DFT results

MoRu2Si [P4/mmm] by PET-OMAD-S (machine-learned potential) → G$_H$ 134.7 GPa, VRH-averaged elastic modulus E 347.1 GPa, C$_{11}$ 469.2 GPa, C$_{12}$ 139.9 GPa, C$_{13}$ 212.4 GPa, C$_{33}$ 396.4 GPa
ringwoodite (Mg$_2$SiO$_4$), biaxially strained by +3% in the (110) plane, cell otherwise fixed by r2SCAN (remark: without LO-TO splitting) → maximum zone-center phonon frequency (no LO-TO splitting) 786 cm^-1 [measured: unstrained Mg2SiO4 (Fd-3m): highest zone-centre phonon 834 cm⁻¹ (Raman)]